Simulation summary

Within GW (G0W0 from r2SCAN), the gallium selenide Ga₂Se₃ (I4₁md) (ε_biax = +2.4% in the (001) plane) is found to have a calculated minimum vertical band gap of 3.153 eV. Experiment gives unstrained Ga2Se3 (α, sphalerite, F-43m) a smallest direct gap of 2.1 eV.
Within LDA, the titanium palladium germanide TiPdGe (P6̄2m) is found to have a density of states N(E) averaged over approximately EF ± 0.2 eV of 0.553 states/eV per atom.
Within mBEEF, TaFe₂Ni intermetallic (P4/mmm) (under an applied pressure of 2.5 GPa) is found to have a net spin moment of 0.70 Bohr magnetons per atom.
Within r2SCAN, ordered In₀.₅Al₀.₅Se (C2/c) is found to have a calculated minimum vertical band gap of 1.093 eV.
Within HSE06, HgGa₄Sb₄S (R3m) (same cell size and shape as HgIn₄Sb₄S) is found to have a calculated energy gap of 0.00 eV.
Ni3Ge (P63/mmc) (+1.2% uniaxial strain along [1-100]) was studied in r2SCAN, where its calculated energy gap equals 0.00 eV.
CoNi₃Mn₂ intermetallic (P2/m) (same cell size and shape as CoNi₃Al₂) was studied in PBEsol, where its softest optical mode frequency at q = 0 (negative if unstable) equals 96.42 cm-1.
PbMg₄Te₂Se₃ (Cm) was studied in HSEsol+SOC (remark: doubtful), where its conduction-band effective mass equals 0.91 mₑ.
BaAu₂Sn₂ intermetallic (I4/mmm) was studied in PBEsol, where its mean atomic volume equals 25.7 A^3/atom. Experiment gives BaAu2Sn2 (P4/nmm) a volume of 25.76 Å³/atom (273 K, diffraction).
K₂N₃I (P4/mbm) was studied in r2SCAN (remark: doubtful), where its directionally averaged hole effective mass (harmonic mean) equals 1.098 mₑ.
Within LDA, the magnesium zinc tungsten arsenide MgZn₂WAs₄ (I4̄2m) is found to have a mean atomic volume of 22.9 A^3/atom.
Within HSE06, the sodium actinium yttrium sulfide Na₂AcYS₄ (P2/m) (under an applied pressure of 6 GPa) is found to have a softest optical mode frequency at q = 0 (negative if unstable) of 60.74 cm-1.
MgInCu₄ intermetallic (F4̄3m) was studied in PET-OMat-S (machine-learned potential), where its mean atomic volume equals 14.6 A^3/atom.
SrPd₂In intermetallic (P6₃/mmc) (uniaxial strain ε = -0.5% along [112̄0]) was studied in HSE06, where its calculated energy gap equals 0.00 eV.
Within LDA, Mg2ZnCd2S5 (Imm2) is found to have a directionally averaged hole effective mass (harmonic mean) of 0.630 mₑ.
Within PET-OMat-S (machine-learned potential), HfTi₂Zn₃ intermetallic (P4/mmm) is found to have a shear modulus (VRH average) of 48.67 GPa, a VRH-averaged elastic modulus E of 127.6 GPa, a stiffness matrix element C11 of 139.5 GPa, a stiffness matrix element C12 of 99.27 GPa, a stiffness matrix element C13 of 99.22 GPa and a stiffness matrix element C33 of 137.8 GPa.
Within r2SCAN+rVV10, Co4N (Pm-3m) is found to have a mean atomic volume of 10.1 A^3/atom.
the gallium antimonide Ga₂Sb (P6₃/mmc) (uniaxial strain ε = +1.2% along [0001]) was studied in SCAN, where its density of states N(E) averaged over approximately EF ± 0.2 eV equals 0.408 states/eV per atom and its longitudinal stress in uniaxial tension (+) or compression (−) equals 0.252 GPa.
the vanadium indium nitride V₂InN (R3̄m) was studied in PBEsol (remark: without LO-TO splitting), where its highest phonon wavenumber at q = 0 (without LO–TO splitting) equals 637 cm-1.
Within HSE06, the magnesium molybdenum phosphide Mg₃MoP₄ (Pmn2₁) is found to have a maximum distance from Mg to its first-shell neighbors of 2.591 angstrom.
Ti3Pd5 (P4/mmm) (+0.8% biaxial strain in the (110) plane) was studied in r2SCAN, where its softest optical mode frequency at q = 0 (negative if unstable) equals 61.82 cm-1.
Within PBEsol, ordered Sc₀.₅Al₀.₅N (P4/nmm) (remark: without LO-TO splitting) is found to have a highest phonon wavenumber at q = 0 (without LO–TO splitting) of 772 cm-1.
Within PBEsol+D3(BJ), Ga3AlN4 (I-42m) (+1.2% biaxial strain in the (001) plane) is found to have a calculated energy gap of 2.17 eV. As measured, Al0.25Ga0.75N (alloy) has an optical gap of 4.2 eV (film, nanostructure, 10 K, approximate absorption edge, waveguide layer in GaN quantum dot heterostructure, photoluminescence excitation).
ordered AlSiAs₀.₅P₀.₅ (Cm) was studied in r2SCAN+D3(BJ), where its mean atomic volume equals 21.0 A^3/atom.
InAuSn (I4/mmm) was studied in PBEsol, where its formation energy equals -0.10 eV atom⁻¹.
Within DD-r2SCANH, Li2SrS2 (P-3m1) is found to have a calculated energy gap of 5.04 eV.
Within LDA, the calcium magnesium telluride Ca₂MgTe₃ (P3̄m1) is found to have a conduction-band effective mass of 0.36 mₑ.
Within HSE06, Fe₅Ga intermetallic (Cmmm) (ε_biax = -0.8% in the (001) plane) is found to have a mean atomic volume of 12.7 A^3/atom.
V₂Ni₂PtPd intermetallic (Pmm2) (ε_biax = -1.5% in the (100) plane) was studied in WC, where its density of states N(E) averaged over approximately EF ± 0.2 eV equals 0.838 states/eV per atom, its strain-induced change in total energy equals 7.636 meV/atom and its average in-plane stress (tensile positive) equals -6.469 GPa.
Within LDA (VWN), AlAsSiS (P3m1) is found to have a calculated energy gap of 0.99 eV.
Within r2SCAN+D3(BJ), NbCdCl4 (C2/m) is found to have a ρ of 3.797 g cm⁻³, a mean distance to the closest neighbouring atom of 2.522 angstrom, an a-axis length of 12.92 angstrom, a unit-cell parameter b of 3.217 angstrom, a c-axis lattice parameter of 8.073 angstrom and an interaxial angle β in the conventional cell of 115.2 degrees.
the magnesium zirconium titanium oxide MgZrTiO₅ (Cmc2₁) was studied in rigid-ion Morse (force field), where its vt (polycrystal) equals 4.325 km/s and its Debye temperature from elastic wave velocities equals 616.1 K.